{"formula": "B20 MnSi", "sg": "P213", "case": "under biaxial strain of -0.5% in the (001) plane", "experimental value": "unstrained MnSi (P213): saturation moment per atom = 0.2 μB (magnetization measurement)", "xc": "GGA-PBE", "magnetization M [μB per atom]": 0.49}
{"formula": "monoclinic NbO4Y", "sg": "P2/c", "experimental value": "NbO4Y (C2/c): band gap = 4.4 eV (transmittance)", "xc": "RPBE", "calculated E_gap [eV]": 3.31}
{"formula": "trigonal Co5Fe2Pd3", "sg": "P3m1", "xc": "WC", "remark": "doubtful: it includes the strain energy of another functional's geometry", "ΔHf [eV per atom]": 0.11}
{"formula": "Ta3Nb3CN2", "sg": "P3m1", "case": "-1.5% biaxial strain in the (0001) plane", "xc": "DFT-LDA", "mean density of states in a window of roughly ±0.2 eV centred on EF [states/eV per atom]": 0.389}